Simulation summary

We ran rev-vdW-DF2 on GeSc2S2Te2 (No. 160) and found that its volume per atom is 26.1 A^3/atom. We ran PBEsol on TiWO5 (No. 31) (at 15 GPa) and found that its volume per atom is 12.1 A^3/atom. When MgCuPBr (No. 123) is calculated with PET-OMat-S (machine-learned potential), the volume per atom is 18.7 A^3/atom. When In6PAs5 (No. 156) (+1.2% biaxial strain in the (0001) plane) is calculated with GFN1-xTB (tight binding), the volume per atom is 28.2 A^3/atom. We ran LDA on Bi-IV and found that its volume per atom is 30.5 A^3/atom. In experiments on Bi (R-3m), the volume is 35.07 Å³/atom (78 K, diffraction). We ran r²SCAN on ZrTi3Si2Ge2 (Pm) (-1.5% biaxial strain in the (001) plane) and found that its volume per atom is 15.9 A^3/atom. When PbSiP2 (P3m1) (-0.8% biaxial strain in the (0001) plane) is calculated with PBE+D3, the volume per atom is 25.8 A^3/atom. When Ge2InTaO6 (P4/mmm) is calculated with r2SCAN+rVV10, the volume per atom is 13.1 A^3/atom. We ran PBE+D3(BJ) on TaMoS3Se (No. 164) (+2.4% uniaxial strain along [11-20]) and found that its volume per atom is 18.9 A^3/atom. When wurtzite CuCl (P63mc) is calculated with PBEsol, the volume per atom is 18.7 A^3/atom. As measured, it has a volume of 21.25 Å³/atom (diffraction). We ran PET-OMat-S+D3(BJ) (machine-learned potential) on Ga6AlP7 (No. 160) (+2% uniaxial strain along [11-20]) and found that its volume per atom is 20.4 A^3/atom. When SiWO5 (I4mm) is calculated with r²SCAN, the volume per atom is 14.6 A^3/atom. When 4H-C is calculated with AIREBO (force field), the volume per atom is 5.6 A^3/atom. Experiment gives C (Fd-3m) a volume of 5.67 Å³/atom (diffraction). We ran GFN1-xTB (tight binding) on wurtzite BN (-0.8% uniaxial strain along [11-20]) and found that its volume per atom is 5.9 A^3/atom. Experiment gives unstrained BN (F-43m) a volume of 5.91 Å³/atom (diffraction). When SrTiO3 (No. 38) is calculated with CHGNet 0.3.0 (machine-learned potential), the volume per atom is 12.4 A^3/atom. As measured, SrTiO3 (Pm-3m) has a volume of 11.91 Å³/atom (diffraction). We ran PBE+U on MgVOF3 (No. 20) and found that its volume per atom is 12.8 A^3/atom. We ran PBE on Hf2WTi2C5 (No. 160) (+0.75% uniaxial strain along [1-100]) and found that its volume per atom is 11.2 A^3/atom. When Cs3Bi (No. 225) is calculated with SevenNet-l3i5 (machine-learned potential), the volume per atom is 53.1 A^3/atom. When CPb3 (No. 6) (-2.4% uniaxial strain along [100]) is calculated with PBEsol, the volume per atom is 28.2 A^3/atom. When Ta3WC4 (No. 12) (C2/m order with 46% unlike pairs) is calculated with r²SCAN, the volume per atom is 11.0 A^3/atom. When ordered InHf0.5Zr0.5Si (No. 164) (at 2 GPa) is calculated with PET-OMAD-S (machine-learned potential), the volume per atom is 18.5 A^3/atom. When β-brass (CuZn) (Pm-3m) is calculated with PBE, the volume per atom is 13.1 A^3/atom. Experiment gives it a volume of 12.77 Å³/atom (diffraction). We ran PBE on Ta3AlC2 MAX phase and found that its volume per atom is 13.4 A^3/atom. In experiments on it, the volume is 13.18 Å³/atom (293 K, diffraction). We ran PET-MAD-S 1.6 (machine-learned potential) on gamma-CuI (F-43m) (-2% biaxial strain in the (111) plane) and found that its volume per atom is 26.5 A^3/atom. When unstrained CuI (F-43m) is measured, the volume is 29.08 Å³/atom (diffraction).